Computed values

Ta9In3N4 (P63/mcm) by r2SCAN meta-GGA -> net moment 0.0 μB/atom
Zn2(NH2)F3 (P21/m), gap: HSE06 by the Bethe-Salpeter equation (on r²SCAN's bands, from HSE06's gap) -> photon energy of the first bright exciton (counted from HSE06's gap) 4.06 eV
CaCoPt4AuSn (Pmmn) by r2SCAN meta-GGA -> volume 17 Å³/atom
Fr2Li11Bi3Te2 (R3m) by r²SCAN+D4 -> energy of formation -0.7 eV/atom
Ba3Pd4 (Immm) by r2SCAN meta-GGA -> energy of formation -0.6 eV/atom
Hg2ZnS3 (Cmc21) by r²SCAN+rVV10 -> flatness of the equilibrium shape 1.1, share of the equilibrium shape on its main form of face 25 %, mean surface energy of the equilibrium shape 0.46 J/m², formation energy of a 5 nm particle -0.366 eV per atom
HfFeAs (Pnma), (112) surface by r2SCAN meta-GGA -> work function 4.0 eV
Li4MgO3 (Pbcn), (100) face by RPBE (remark: on (100), nearest to Li and O) -> barrier to splitting gaseous H2 in RPBE 0.33 eV, transition-state energy for splitting H2 in RPBE 0.33 eV
Pd5Pb3 (Pmma), (001) face by r2SCAN meta-GGA -> surface energy 0.9 J/m2
Ni5GeSb (Cmcm) by r2SCAN meta-GGA -> energy of formation -0.1 eV/atom
Ga7BN8 (Cm), Fe dopant on a Ga site by r²SCAN, against HSE06's band edges -> defect's donor level, below the conduction-band bottom 2.78 eV, defect's deepest level, from the nearer band edge 0.77 eV, defect's acceptor level, above the valence-band top 2.62 eV
Sr9O6N2 (P-31m), (2-1-11) face by r2SCAN meta-GGA (remark: may be polar) -> surface energy 0.7 J/m2
Cs2NaYI6 (P21/c) by an estimate of Ce³⁺'s light (r²SCAN+U ΔSCF and a learned potential's force constants, scaled to measurement) -> estimated energy of Ce³⁺'s 5d-4f emission 3.12 eV
MnFe2NiAl4 (R-3m) by r2SCAN meta-GGA -> largest atomic moment 3.16 μB, magnetisation 0.00 T, size of the spin polarisation at Fermi level 0.00 %, lead of parallel spins over the best other order -51 meV per magnetic atom
AlTcN2 (P-4m2) by r2SCAN meta-GGA -> density 5.76 g/cm³, energy above competing phases 352 meV/atom, cohesive energy 5.40 eV/atom, states at Fermi level 0.30 per eV per atom
V3CrC4 (Pm-3m) by r2SCAN meta-GGA -> net moment 0.2 μB/atom
NaYC (I4/mmm) by r2SCAN meta-GGA -> density 2.99 g/cm³, cohesive energy 4.11 eV/atom
Li4AuTa7O22 (R-3) by r²SCANh -> energy of formation -2.6 eV/atom
Ca7CuZn8O16 (Pmn21) by GGA-PBEsol -> volume 12 Å³/atom
Sr2PtAuC8 (P-6m2) by r2SCAN meta-GGA -> volume 15 Å³/atom
Ca2C3 (Pa-3) by HSE06 hybrid DFT -> calculated least direct gap 2.99 eV
Ba3BN3 (P4/mmm) by r2SCAN meta-GGA -> energy of formation -1.0 eV/atom
HfS3 (P21/m) by r²SCAN+rVV10 -> density 5.58 g/cm³, energy above competing phases -39 meV/atom, cohesive energy 5.37 eV/atom; vs observed: density 5.7 g/cm³
VRu3Ir2 (Cmcm), (001) face by r2SCAN meta-GGA -> work function 5.1 eV
Li15CuAl16O32 (R-3m) by HSE06 hybrid DFT -> net moment 0.0 μB/atom
LaScSe3 (Pnma) by HSE06 hybrid DFT -> calculated least direct gap 2.25 eV, calculated band gap with spin-orbit coupling 2.13 eV, density 5.41 g/cm³, energy above competing phases -5 meV/atom
FeNi2Rh3 (Cmmm), interstitial H by r2SCAN meta-GGA (remark: in a cell of 12 atoms) -> binding energy of one added H atom 0.06 eV, volume that one added H atom takes up 2.6 Å³
ordered Cs0.5Rb0.5SnI2Br (P21) by r²SCAN+rVV10 -> density 4.43 g/cm³, energy above competing phases 20 meV/atom
bismuth telluride (Bi2Te3) (Pnma) by optB86b-vdW -> energy of formation -0.2 eV/atom; vs observed: Bi2Te3 (R-3m): formation enthalpy -77.4 kJ/mol (298 K)
double perovskite tricalcium tungstate by HSEsol -> energy of formation -2.9 eV/atom; vs observed: formation enthalpy -2930.5 kJ/mol (298 K)
Sr4GeTe2 (I-42d) by r²SCAN+rVV10 -> density 4.75 g/cm³, energy above competing phases 39 meV/atom, cohesive energy 3.82 eV/atom
Sc2V2O7 (Fd-3m) by r²SCAN+U -> shear modulus 102 GPa, Young's modulus 265 GPa